Calculated properties

crystal	space group	experiment	functional	remark	maximum zone-center phonon frequency (no LO-TO splitting) [cm-1]
magnesium orthotellurate	R-3	-	HSE	without LO-TO splitting	796
CdInGaTe$_4$	I-4	-	r²SCAN+rVV10	without LO-TO splitting	214
tungsten diselenide	P-6m2	WSe2 (P63/mmc): highest zone-centre phonon 310 cm⁻¹ (resonant Raman scattering)	r²SCAN+rVV10	without LO-TO splitting	309
barium pyroarsenate	C2	-	r²SCAN	without LO-TO splitting	878
NaOH·H$_2$O	Pna2$_1$	-	r²SCAN	without LO-TO splitting	3612
IrBrCl$_2$	C2/m	-	r²SCAN+rVV10	without LO-TO splitting	325
rubidium hexafluoroarsenate	R-3	-	r²SCAN+rVV10	without LO-TO splitting	679
Sr$_2$CdSbP	Cmc2$_1$	-	r²SCAN+rVV10	without LO-TO splitting	239
BaGa$_2$Te$_4$	Cccm	-	r²SCAN+rVV10	without LO-TO splitting	237
Ac$_2$TiO$_5$	Pnma	-	r²SCAN	without LO-TO splitting	809
sodium antimonite	C2/c	-	HSE	without LO-TO splitting	621
Hg2Sb3I	C2/c	-	r²SCAN+rVV10	without LO-TO splitting	182